RbMgN3O6 (R3, no. 146) | DFT-PBEsol | lowest Γ-point phonon frequency excluding acoustic modes (imaginary reported as negative): 76.43 cm-1 | one-third of the trace of the high-frequency dielectric tensor: 2.839 | direction-averaged n(0): 1.685 | ne − no: -0.017
ZrTaSnSe6 (P3m1, no. 156) | r2SCAN+rVV10 | cell volume per atom: 25 Å³/atom
anti-ThCr2Si2-type Gd2BiO2, [001] axis strained uniaxially by -0.5% | DFT-PBEsol | average transverse strain: 0.089 %
HgMg3SeTe3 (P3m1, no. 156) | hybrid DFT (HSE06) | cell volume per atom: 32 Å³/atom
Zr2MgAl (Cmmm) | PET-OMAD-S (machine-learned potential) (remark: without LO-TO splitting) | highest phonon wavenumber at q = 0 (without LO–TO splitting): 292 cm-1
SrAg2SnGe (Imm2) | r2SCAN+SOC (remark: doubtful: it includes the strain energy of another functional's geometry) | E_f: -0.3 eV per atom
SnBiO2Cl (I4mm, no. 107) | hybrid DFT (HSE06) (remark: doubtful: it includes the strain energy of another functional's geometry) | E_f: -1.3 eV per atom
Ta4Au (Fmmm) | BEEF-vdW | D(E) averaged from about 0.4 eV below to about 0.4 eV above EF: 0.959 states/eV per atom
Ag2Ni3As (R-3m, no. 166) | SCAN | D(E) averaged from about 0.2 eV below to about 0.2 eV above EF: 0.639 states/eV per atom
ordered ZnS0.75Te0.25 (R3m, no. 160), [0001] axis strained uniaxially by -3% | PET-OMAD-S (machine-learned potential) | cell volume per atom: 21 Å³/atom
ordered PbS0.5Se0.5 (I-42d, no. 122) | r2SCAN+rVV10 | theoretical VBM–CBM gap: 0.7 eV; vs experiment: PbS0.5Se0.5 (alloy, Fm-3m): band gap 0.33 eV (300 K)
TiNb2Ru5Al2 (P4/mmm) | DFT-PBEsol | D(E) averaged from about 0.2 eV below to about 0.2 eV above EF: 0.445 states/eV per atom | shear modulus (VRH average): 110.7 GPa | VRH Young's modulus: 286.7 GPa | C11: 398.3 GPa | C12: 143.8 GPa | C13: 153.9 GPa
ordered Ba0.25Sr0.75C2 (C2, no. 5) | DFT-PBEsol | static εr: 9
Zr2SiSb3 (P-4m2, no. 115) | hybrid DFT (HSE06) | D(E) averaged from about 0.2 eV below to about 0.2 eV above EF: 0.254 states/eV per atom
SrIn2PbCl6 (R3, no. 146) | DFT-PBEsol | reciprocal of the direction-averaged inverse hole effective mass: 2.948 m_0 | shear modulus (VRH average): 4.74 GPa | VRH Young's modulus: 13.08 GPa | C11: 31.43 GPa | C12: 22.96 GPa
Al3PAsSb (Cm, no. 8) | hybrid DFT (HSE06) | E_f: -0.5 eV per atom
MgCu2SiS2Se2 (Fmm2) | DFT (r2SCAN) | E_f: -0.7 eV per atom
SrBaTi2N4 (P4mm, no. 99) | SevenNet-l3i5 (machine-learned potential) (remark: without LO-TO splitting) | highest phonon wavenumber at q = 0 (without LO–TO splitting): 733 cm-1
ErFe2Si2 (I4/mmm), +2% biaxial strain in the (001) plane, other dimensions held | hybrid DFT (HSE06) | magnetic moment per atom: 1.0 μB per atom
Li6SbAs (P-3m1), 2 + 2 superlattice | PET-OMAD-S (machine-learned potential) | bulk modulus: 31 GPa
kesterite Ag2ZnSiS4 | PET-OMAD-S (machine-learned potential) | cell volume per atom: 20 Å³/atom
La4PdPtSi6 (C2, no. 5) | MACE-MPA-0 (machine-learned potential) | E_f: -0.9 eV per atom
BaLaZr2O5 (P4/mmm) | vdW-DF2 (remark: doubtful: it includes the strain energy of another functional's geometry) | E_f: -3.3 eV per atom
Bi2S2Se (C2/m, no. 12) | HSE06+D3(BJ) | theoretical VBM–CBM gap: 1.2 eV